Compound, Symmetry, experiment, Method, Result
trithorium tetranitride, R-3m, "a = 3.87, c = 27.39 Å (hexagonal)", OFR2, a-axis lattice constant 3.857 Å; c lattice constant 27.120 Å
AuBe5-type ZrNi5, F-43m, -, MS2, spin magnetic moment of Zr 0.11 μB; spin magnetic moment of Ni 0.88 μB
B3 aluminium arsenide, -, "a = 5.66 Å (zincblende, 291 K)", optB88-vdW, a-axis lattice constant 5.712 Å
lithium metagermanate, Cmc21, optical gap 6.0 eV, DFT (PBE), calculated band gap Eg 3.61 eV